First-principles data

crystal; space group; system; theory; remark; result; measured
AlN; -; -; PBEsol; -; "single-crystal elastic constant C33 357.5 GPa; single-crystal elastic constant C44 110.8 GPa"; C33 388.5 GPa (single crystal, ultrasonic pulse-echo), C44 125 GPa (wurtzite, 298 K)
PdTe2; P-3m1; +1.12% shear strain between [1-100] and [0001]; LDA+SOC; -; electronic density of states near the Fermi level (within about 0.2 eV) 0.499 states/eV per atom; -
GaAl5P6; Pmm2, no. 25; -; r2SCAN; -; "lowest q = 0 optical phonon frequency ν_opt (minus sign if imaginary) 87.04 cm-1; average high-frequency dielectric constant 7.641; orientationally averaged refractive index in the long-wavelength limit 2.764"; -
cubic BaTiO3; -; -; PBEsol; without LO-TO splitting; ω_max(Γ) 464 cm-1; BaTiO3 (P4mm): highest zone-centre phonon 519 cm⁻¹ (polycrystal, Raman)
body-centered cubic V; -; at p = 10 GPa; PW91; -; "electronic density of states near the Fermi level (within about 0.2 eV) 1.699 states/eV per atom; mean Fermi velocity ⟨vF⟩ 4.126 10⁵ m/s; direction-averaged ωp 8.555 eV; orientationally averaged ρλ figure of merit 3.310 10⁻¹⁶ Ω m²"; V (Im-3m) at ambient pressure: plasma energy 4.92 eV (from infrared Drude fit, optical)
Fe4RhCo3; P4/mmm; -3.6% biaxial strain in the (001) plane; MACE-MPA-0 (machine-learned potential); -; "energy relative to the unstrained structure 20.93 meV atom⁻¹; mean biaxial stress (tension positive) -6.371 GPa"; -
ScGaInAlO6; Cm; +0.8% uniaxial strain along [010]; PBEsol; -; "energy relative to the unstrained structure 0.520 meV atom⁻¹; σ (uniaxial, tension positive) 1.917 GPa"; -
NiCu2; Immm, no. 71; -; PBEsol; -; ΔEf 0.0 eV per atom; -